When the (110) surface of monoclinic Mn<sub>2</sub>Ag<sub>2</sub>AsS<sub>6</sub> (#12) (10.1 Å film) is calculated with LDA (remark: not the ground state), the mean density of states in a window of roughly ±0.2 eV centred on E<sub>F</sub> is 0.326 states/eV per atom, the spin polarization near E<sub>F</sub> is 6.84 % and the largest on-site spin moment is 3.574 Bohr magnetons.
We ran LDA on the neutral point defect Ni<sub>Si</sub> in trigonal Sc<sub>3</sub>NiGa<sub>3</sub>Si<sub>2</sub> (scandium nickel gallium silicide) (#157) (27-atom cell, from the pure elements) (remark: doubtful: it includes the strain energy of another functional's geometry) and found that its formation enthalpy is -0.01 eV.
When the (010) surface of orthorhombic Pt-Ni compound Pt<sub>3</sub>Ni<sub>4</sub> (#71) (5.4 Å film) is calculated with WC, the mean density of states in a window of roughly ±0.2 eV centred on E<sub>F</sub> is 1.508 states/eV per atom, the spin polarization near E<sub>F</sub> is -60.07 % and the largest on-site spin moment is 0.855 Bohr magnetons.
When rhombohedral Sr-Ir-Zn compound SrIrZn<sub>2</sub> (#166) is calculated with r²SCAN, the lattice parameter a is 4.324 Å, the c-axis lattice parameter is 15.97 Å, the theoretical density is 7.907 g/cm^3, the mean NN distance is 2.691 Å and the shortest interatomic contact is 2.542 Å.
We ran HSE on Ga3Al2BAs6 (Cm) and found that its formation enthalpy is -0.37 eV atom⁻¹.
We ran GGA-PBEsol on MgGe2O5 (C2/c) and found that its m<sub>e</sub>* is 0.30 m_0.
We ran optB88-vdW on the neutral point defect Vac<sub>O</sub> (next to 2 Ta) in trigonal Ba<sub>3</sub>FeTa<sub>2</sub>O<sub>9</sub> (barium iron tantalum oxide) (#164) (30-atom cell) and found that its mean density of states in a window of roughly ±0.4 eV centred on E<sub>F</sub> is 0.274 states/eV per atom, its spin polarization near E<sub>F</sub> is -76.03 %, its net μ<sub>spin</sub> per cell is 7.091 Bohr magnetons and its largest on-site spin moment is 3.474 Bohr magnetons.
When Ti2NbGe2 (P4/mbm) is calculated with SevenNet-0 (machine-learned potential), the formation enthalpy is -0.64 eV atom⁻¹.
We ran r²SCAN+D3(BJ)-ATM on the neutral point defect Vac<sub>Ti</sub> in orthorhombic CaTiO<sub>3</sub> (calcium titanium trioxide) (#74) (40-atom cell, from the pure elements) and found that its formation enthalpy is 16.63 eV.
When the (110) surface of tetragonal LaSb (lanthanum monoantimonide) (#123) (8.8 Å film) is calculated with GGA-PBEsol, the WF is 3.51 eV.
We ran LDA on TiFe2Ga (Fm-3m) and found that its mean density of states in a window of roughly ±0.2 eV centred on E<sub>F</sub> is 0.929 states/eV per atom, its average Fermi velocity is 2.027 10⁵ m/s, its spin polarization near E<sub>F</sub> is -68.00 % and its largest on-site spin moment is 0.517 Bohr magnetons.
When the (101) surface of tetragonal Mg<sub>2</sub>GeSe<sub>4</sub> (#121) (15.7 Å film) is calculated with HSE, the mean NN distance is 2.404 Å, the slab thickness between the outermost nuclei is 14.53 Å and the shortest interatomic contact is 2.290 Å.
We ran r²SCAN on orthorhombic RbAuCdS<sub>2</sub> (rubidium gold cadmium sulfide) (#54) and found that its V/N is 27.7 Å³ per atom. In the lab, it shows a volume of 27.03 Å³/atom (diffraction).
We ran r²SCAN on the neutral point defect Cu<sub>In</sub> in tetragonal Pd-Cu-In compound Pd<sub>9</sub>CuIn<sub>2</sub> (#123) (24-atom cell, from the pure elements) and found that its formation enthalpy is 1.78 eV.
We ran r²SCAN on a neutral Ge vacancy (5-fold site) in La2AgCu4Ge3 (P-4m2) (30-atom cell) and found that its mean density of states in a window of roughly ±0.4 eV centred on E<sub>F</sub> is 0.394 states/eV per atom.
We ran vdW-DF-cx on the (110) surface of cubic Sc-Pt-Pd compound Sc<sub>2</sub>PtPd (#225) (13.8 Å film) and found that its calculated VBM–CBM gap is 0.00 eV.
We ran HSE on the (11-20) surface of rhombohedral Pd-Ni-Cu compound PdNiCu<sub>2</sub> (#166) (3.9 Å film) and found that its net spin moment is 0.22 Bohr magnetons per atom.
We ran r²SCAN on a neutral La vacancy (next to 2 Al, 2 Bi and 8 La) in La6AlBi (P4/mmm) (32-atom cell, from the pure elements) and found that its formation enthalpy is 0.81 eV.
We ran WC on the neutral point defect Sc<sub>Zn</sub> (site 1 of 3) in tetragonal Sc-Au-Zn compound ScAu<sub>4</sub>Zn<sub>3</sub> (#123) (32-atom cell, from the pure elements) (remark: doubtful: it includes the strain energy of another functional's geometry) and found that its formation enthalpy is -0.41 eV.
When the (100) surface of tetragonal MgCu<sub>2</sub>SiS<sub>4</sub> (#121) (10.8 Å film) is calculated with PET-OMAD-S (machine-learned potential), the E<sub>surf</sub> is 1.00 J/m².
When a neutral H interstitial in CdCrF6 (R-3) (32-atom cell, from the pure elements) is calculated with GGA-PBEsol, the formation enthalpy is -1.24 eV.
When orthorhombic BaCu<sub>2</sub>Si (barium copper silicide) (#59) is calculated with r²SCAN, the V/N is 21.1 Å³ per atom.
When cubic Ta-Ru compound Ta<sub>3</sub>Ru (#225) is calculated with HSE (remark: doubtful: it includes the strain energy of another functional's geometry), the formation enthalpy is -0.28 eV atom⁻¹.
We ran r²SCAN on the (010) surface of monoclinic Al<sub>2</sub>Ge<sub>2</sub>O<sub>7</sub> (#14) (14.4 Å film) and found that its electron affinity (EA) is 4.38 eV.